Simulation summary

Li8NaNSe3 [Pm-3m, no. 221] was studied in r2SCAN, where its average partial charge on sodium by Bader partitioning equals 0.81 e, its average partial charge on lithium by Bader partitioning equals 0.87 e, its average partial charge on nitrogen by Bader partitioning equals -2.51 e and its average partial charge on selenium by Bader partitioning equals -1.75 e.
Pu3O8 [Cmcm, no. 63] was studied in HSE06, where its calculated smallest direct gap equals 1.52 eV.
Within r2SCAN+U, V2P3O10 [P21/m] is found to have a shear modulus G of 59.5 GPa, a tensile modulus of 154 GPa, a Poisson's coefficient ν of 0.29, a density ρ of 3.37 g/cc, a bulk modulus under hydrostatic loading of 121 GPa and an elastic anisotropy (universal index) of 0.84.
CoAgF6 [P-1, no. 2] was studied in r2SCAN+U+rVV10, where its conduction-band density-of-states effective mass equals 10 m₀, its CB effective density of states at 300 K equals 8.3e+20 cm^-3, its energy difference from the first conduction band to the next with the same spin equals 0.06 eV, its hole effective mass m_p* equals 2.8 m₀, its density of states effective mass of holes equals 4.9 m₀ and its effective density of states in the valence band at 300 K equals 2.8e+20 cm^-3.
Within r2SCAN+rVV10, MnSr3As3 [Pnma, no. 62] is found to have an electric field gradient V_zz at Mn of 1.78 ×10²¹ V/m², a manganese electric field gradient (EFG) asymmetry parameter of 0.03, an abs(C_Q) for Mn of 14.2 MHz and a highest zero-field quadrupole resonance frequency of the Mn nuclei of 4.26 MHz.
Ga8Pd4Sr [I4/mmm, no. 139] was studied in r2SCAN, where its incompressibility equals 102 GPa.
Within r2SCAN + spin-orbit coupling, IrRu5Cr2 [Amm2, no. 38] is found to have a magnetocrystalline anisotropy energy per unit volume of 2.09 MJ/m³, a magnetic anisotropy energy (MAE) of 0.70 meV per magnetic atom and a spin contribution to the magnetization of 0.18 T.
LiV3O12Te2 [P-1, no. 2] was studied in r2SCAN, where its atomic volume equals 12.7 Å³/atom. When it is measured, the volume is 12.83 Å³/atom (120 K, diffraction).